Compound & Space group & Case & measured & Functional & Result \\
\hline
PtTl$_2$ & I4/mcm, no. 140 & - & - & the bands' velocities (r2SCAN, with PBEsol's spin-orbit correction) & plasma energy in r2SCAN, with any correction for spin-orbit coupling 4.49 eV \\
CeB$_2$O$_4$Cl & P-1, no. 2 & - & volume 13.26 Å³/atom (diffraction) & HSE06+D3 & volume 13.1 Å³ per atom \\
Mg$_2$In$_2$Se$_4$S(0001) surface & P-3m1, no. 164 & - & - & r2SCAN & ionization energy 5.57 eV \\
HfTi$_3$O$_8$ & P-1, no. 2 & - & - & r2SCAN & lattice thermal conductivity along a at 300 K by the Boltzmann equation in r2SCAN 4.03 W/(m K); lattice thermal conductivity along b at 300 K by the Boltzmann equation in r2SCAN 3.66 W/(m K); lattice thermal conductivity along c at 300 K by the Boltzmann equation in r2SCAN 3.83 W/(m K); free path beyond which half of the heat is carried at 300 K by the Boltzmann equation in r2SCAN 13.6 nm; mean lattice thermal conductivity with one isotope of each element at 300 K by the Boltzmann equation in r2SCAN 3.85 W/(m K); share of the heat-carrying phonons' scattering that is by four-phonon collisions at 300 K by the Boltzmann equation in r2SCAN 10.0 % \\
TaNbO4 & I41md & - & - & HSE06 & calculated least direct gap 1.25 eV; calculated band gap with spin-orbit coupling 0.80 eV; density 7.96 g/cm³; energy above competing phases 99 meV/atom \\
BiCu$_7$O$_{12}$ & Im-3, no. 204 & - & - & r2SCAN+U & formation energy -0.63 eV per atom \\
Ca2In2O5 & Pnma & - & - & HSE06 & lattice thermal conductivity in its best direction at 300 K by the Boltzmann equation in HSE06 4.37 W/(m K) \\
Cu$_2$MgSiSe$_4$ & Pmn2$_1$, no. 31 & temperature: 300 & - & HSE06 & lattice thermal conductivity in its best direction at 300 K by the Boltzmann equation in HSE06 3.57 W/(m K); mean lattice thermal conductivity with one isotope of each element at 300 K by the Boltzmann equation in HSE06 3.34 W/(m K); share of the heat-carrying phonons' scattering that is by four-phonon collisions at 300 K by the Boltzmann equation in HSE06 14.9 %; free path beyond which half of the heat is carried at 300 K by the Boltzmann equation in HSE06 124.1 nm; lattice thermal conductivity along a at 300 K by the Boltzmann equation in HSE06 3.57 W/(m K); lattice thermal conductivity along b at 300 K by the Boltzmann equation in HSE06 2.80 W/(m K) \\
Ti$_4$SiN$_3$ & P6$_3$/mmc, no. 194 & - & - & linear response in r2SCAN & electron-phonon coupling λ 0.64 \\
Rh2ZrSi & Pnma & - & - & r2SCAN & redness a* less yellowness b* -0.4 \\
Ti6Ga2C & P4/mmm & (100) surface & - & r2SCAN & surface energy 1.90 J/m² \\
beta-Zn$_2$P$_2$O$_7$(110) surface & C2/m, no. 12 & - & - & r2SCAN & surface energy 0.45 J/m² \\
Y$_3$U$_2$O$_{10}$(111) surface & C2/m, no. 12 & - & - & r2SCAN & surface energy 0.80 J/m² \\
hexagonal La$_2$O$_2$S & - & temperature: 300 & thermal conductivity 0.05 W/(cm K), or 5 W/(m K) (hexagonal, single crystal) & Boltzmann equation in PBEsol & mean lattice thermal conductivity at 300 K by the Boltzmann equation in PBEsol 11.06 W/(m K); lattice thermal conductivity in its worst direction at 300 K by the Boltzmann equation in PBEsol 8.76 W/(m K); ratio of the best direction's lattice thermal conductivity to the worst's at 300 K by the Boltzmann equation in PBEsol 1.40; mean width of the phonons, as a share of their frequency, at 300 K by the Boltzmann equation in PBEsol 1.71 %; share of the lattice thermal conductivity that is tunnelling between modes at 300 K by the Boltzmann equation in PBEsol 1.12 % \\
Cu$_2$O & Pn-3m, no. 224 & - & bulk modulus 110 GPa (cuprite, low-temperature limit) & r2SCAN+rVV10 & bulk modulus 132 GPa \\
CaCu5-type YCu5 & P6/mmm & - & - & r2SCAN & ratio of the second-greatest to the greatest of the three principal plasma energies 0.62; share of sunlight that a flat surface absorbs 28 %; transmittance of daylight through a film 10 nm thick 38 %; plasmonic quality −ε1/ε2 at 633 nm 0.88; reflectance at 633 nm 67 %; contrast of the reflectance between polarisations at 633 nm 19 points \\